DFT (r2SCAN) run on Pt3CoGeSi3 [Pm, no. 6], -1.5% (001) biaxial strain finished: D(E) averaged from about 0.2 eV below to about 0.2 eV above E_F = 0.273 states/eV per atom, E_strain = 6.803 meV atom⁻¹, average in-plane stress (σ_xx + σ_yy)/2 (tensile > 0) = -5.006 GPa
rigid-ion Morse (force field) run on ZrGeO4 [I-4m2] (remark: doubtful: it relaxed to a cell whose proportions differ from the given one's by over 8%; without LO-TO splitting) finished: highest phonon wavenumber at q = 0 (without LO–TO splitting) = 981 cm⁻¹ [experiment: ZrGeO4 (I41/a): highest zone-centre phonon 802 cm⁻¹ (powder, Raman spectroscopy)]
DFT (PBE) run on CdPbSSe [P3m1, no. 156] (remark: without LO-TO splitting) finished: highest phonon wavenumber at q = 0 (without LO–TO splitting) = 251 cm⁻¹
DFT (r2SCAN) run on Pb2ZrTiO6 [Pmm2], +1.5% biaxial strain in the (010) plane, other dimensions held finished: E_strain = 3.804 meV atom⁻¹, average in-plane stress (σ_xx + σ_yy)/2 (tensile > 0) = 3.420 GPa
PBE+D3(BJ) run on TaReS2Te2 [P-6m2, no. 187] finished: lattice parameter a = 3.332 Å, unit cell dimension c = 12.46 Å, mass per unit volume = 9.512 g cm⁻³, ⟨d_NN⟩ = 2.588 Å
DFT (PBEsol) run on Ru finished: cell volume per atom = 13.3 Å^3/atom [experiment: volume 13.57 Å³/atom (diffraction)]
PBE0@PBE run on Ge2SeTe [Cm], +2% biaxial strain in the (010) plane, other dimensions held finished: calculated lowest direct band-gap energy E_dir = 1.632 eV
r2SCAN+D3(BJ) run on Al4B4N7As [Pmm2, no. 25] (remark: doubtful) finished: average electron effective mass = 1.57 m₀
DFT (PBE) run on HfZrGe2Se8 [C222], on the lattice of HfZrTi2Se8 finished: calculated band gap = 0.00 eV
PBE+D3(BJ) run on trigonal Te, +2% (0001) biaxial strain finished: lattice parameter a = 4.388 Å, unit cell dimension c = 5.859 Å, mass per unit volume = 6.508 g cm⁻³, (0001) out-of-plane strain = -1.556 % [experiment: unstrained Te (hexagonal, P3121): a = 4.457, c = 5.927 Å; unstrained Te (metallic, P3121): density 6.25 g/cm³ (293 K)]
PBEsol+D3 run on CdZn2Te3 [P3m1, no. 156], under uniaxial strain of +2% in the [1-100] direction finished: hole effective mass m_h* harmonically averaged over directions = 0.151 m₀
DFT (PBE) run on Sr2CaMoO6 [Fm-3m, no. 225], pressure: 4.5 GPa (remark: without LO-TO splitting) finished: highest phonon wavenumber at q = 0 (without LO–TO splitting) = 850 cm⁻¹
HSEsol run on GeC7 [P-43m, no. 215], -0.5% (001) biaxial strain finished: calculated lowest direct band-gap energy E_dir = 3.361 eV
DFT (r2SCAN) run on InGa2P2As [P3m1, no. 156], pressure: 6 GPa finished: lattice parameter a = 3.904 Å, unit cell dimension c = 9.689 Å, mass per unit volume = 5.080 g cm⁻³, ⟨d_NN⟩ = 2.372 Å, minimum first-shell distance around Ga = 2.318 Å, longest center-to-vertex distance in the Ga coordination polyhedron = 2.381 Å
DFT (PBEsol) run on SnGe7 [P3m1] finished: cell volume per atom = 24.3 Å^3/atom
PW91 run on CuAlTe2, nanosheet, uniaxial strain of +6% in the sheet plane, transverse to the shortest primitive vector (remark: doubtful) finished: uniaxial stress (tension positive) = 2.691 N/m
SevenNet-0 (machine-learned potential) run on NiBi2SnO6 [R3, no. 146] (remark: without LO-TO splitting) finished: highest phonon wavenumber at q = 0 (without LO–TO splitting) = 583 cm⁻¹
CHGNet 0.3.0 (machine-learned potential) run on bcc Ir finished: cell volume per atom = 15.1 Å^3/atom [experiment: Ir (Fm-3m): volume 14.15 Å³/atom (diffraction)]
DFT (LDA) run on RuFeTe4 [P2/m, no. 10], uniaxially strained by +2% along [010], zero transverse strain finished: E_strain = 5.592 meV atom⁻¹, σ (uniaxial, tension positive) = 4.190 GPa
DFT (PBEsol) run on MoSSe, nanosheet, biaxial in-plane strain ε = +2.4% finished: calculated band gap = 1.32 eV
PET-MAD-S 1.6 (machine-learned potential) run on Cd3PAs [Cmme, no. 67] finished: cell volume per atom = 24.8 Å^3/atom
DFT (PBE) run on Ti2CN [Imm2, no. 44] finished: formation enthalpy = -0.77 eV/atom
PET-OMAD-S (machine-learned potential) run on HfTaO4 [I-4m2, no. 119], pressure: 12 GPa finished: cell volume per atom = 12.2 Å^3/atom
PW91 run on InGaO3 [R3c], -3% biaxial strain in the (11-20) plane (remark: doubtful) finished: hole effective mass m_h* harmonically averaged over directions = 1.601 m₀